Simulation summary

Within hybrid DFT (HSE06), rhombohedral Ca3MnNiO6 (R-3c, rhombohedral) (remark: not the ground state) is found to have a computed largest spacing between adjacent energy levels near the Fermi level of 4.214 eV, a computed energy gap between occupied and unoccupied states of 4.214 eV and a maximum local spin moment of 2.707 Bohr magnetons. In the lab, it shows an ordered moment of 2.2 μB (for Mn, neutron powder diffraction). cubic Mg3VO4 (Pm-3m, cubic) was studied in hybrid DFT (HSE06), where its computed largest spacing between adjacent energy levels near the Fermi level equals 2.871 eV, its computed energy gap between occupied and unoccupied states equals 2.871 eV and its maximum local spin moment equals 2.606 Bohr magnetons. triclinic W3MoS3Te5 (P1, triclinic) was studied in rev-vdW-DF2, where its computed largest spacing between adjacent energy levels near the Fermi level equals 0.452 eV and its computed energy gap between occupied and unoccupied states equals 0.452 eV. A zinc dopant on a silver site (Zn_Ag) in rhombohedral Mg2AgO6I (R3, rhombohedral) (1 out of 4) was studied in TM, where its computed largest spacing between adjacent energy levels near the Fermi level equals 1.134 eV and its computed energy gap between occupied and unoccupied states equals 0.000 eV.